Simulation summary

Sr2Al2S5 (Cmcm), Fe on Al's site by the study of a defect (r2SCAN, against HSE06's band edges) => formation energy of the defect with the Fermi level at mid-gap, under growth conditions that favour it 0.15 eV
ScInSe2 (R3m) by the study of doping limits (r2SCAN+rVV10, against HSE06's band edges) => CBM energy minus n-type Fermi-level pinning energy 0.48 eV, p-type Fermi level limit above E_v -0.63 eV
BaZn2As2 (P-3m1) by r²SCAN => mean atomic volume 24.1 A^3/atom; vs experiment: BaZn2As2 (Pnma): volume = 23.19 Å³/atom (diffraction)
Ni4GeSi (P21/m) by r²SCAN => rigidity modulus 60 GPa, Young's modulus (Y) 164 GPa